r²SCAN+rVV10 run on cubic BAs (F-43m) finished: binding energy of a hydrogen-like donor = 51.8 meV, orbital radius of a hydrogen-like donor = 14.5 Å, static permittivity that screens a point charge = 9.4
r²SCAN run on SrN2 (strontium diazenide) (I4/mmm) finished: net moment = 0.00 μB per atom
HSEsol run on SrNb2O4 (Pbcm) finished: net moment = 0.00 μB per atom
HSE run on CaAs3 (C2/m) finished: volume = 23.6 Å³ per atom [observed: CaAs3 (P-1): volume 22.86 Å³/atom (diffraction)]
r²SCAN, with faces that a learned potential relaxed and DFT didn't run on orthorhombic BaSi2 (Pnma) finished: formation energy of a 5 nm particle, from slabs that a learned potential relaxed and DFT didn't = -0.309 eV per atom
GGA-PBEsol run on Ca7Ag16HgTe16 (C2) finished: volume = 26.1 Å³ per atom
r²SCAN+rVV10 run on CuAuInAlTe4 (102) (I-4) finished: surface energy = 0.43 J/m²
r²SCAN run on YSc5Pd6 (P4/mmm), neutral scandium-site vacancy (VSc) finished: change of the net moment by a vacancy = 0.00 μB
r²SCAN+rVV10 run on Sc4TeS2 (130) (Cmcm) finished: surface energy = 0.88 J/m²
r²SCAN+rVV10 run on PbGa2I6 (R3) finished: energy of formation = -0.60 eV per atom
DD-r²SCANH with spin-orbit coupling run on LaMoO4 (P21/c) finished: excess of the least direct gap over the band gap by DD-r2SCANH = 0.06 eV
r²SCAN run on Ga2Al2GeO8 (C2/m) finished: energy of formation = -2.50 eV per atom
r²SCAN+rVV10 run on BaRh2Zn3 (P6/mmm) finished: volume = 18.6 Å³ per atom
r²SCAN run on Cd3ZnO4 (Pmn21) finished: energy of formation = -1.29 eV per atom
GGA-PBEsol run on HfNbB3 (Cmcm) finished: bulk modulus = 270 GPa
r²SCAN run on Ga8SbAs7 (F-43m), neutral gallium-site vacancy (VGa), Ga-rich growth conditions finished: defect formation energy = 2.84 eV